Calculated properties

When wurtzite CdS (P6₃mc, #186) (at a pressure of 4.5 GPa) is calculated with r²SCAN, the calculated minimum direct energy gap is 1.669 eV. In experiments on CdS (P63mc) at ambient pressure, the band gap is 2.58 eV (at 1.3 K).

We ran GGA-PBEsol on tetragonal HfVNbN₃ (I4mm, #107) and found that its lowest zone-center optical phonon frequency (negative if imaginary) is 100.9 cm⁻¹.

When rhombohedral LiO₃Br (R3m, #160) is calculated with MACE-MPA-0+D3(BJ) (machine-learned potential), the cell volume per atom is 16.6 Å3/atom.

When Al4As3P (P-43m) is calculated with GGA-PBEsol, the formation energy is -0.47 eV per atom.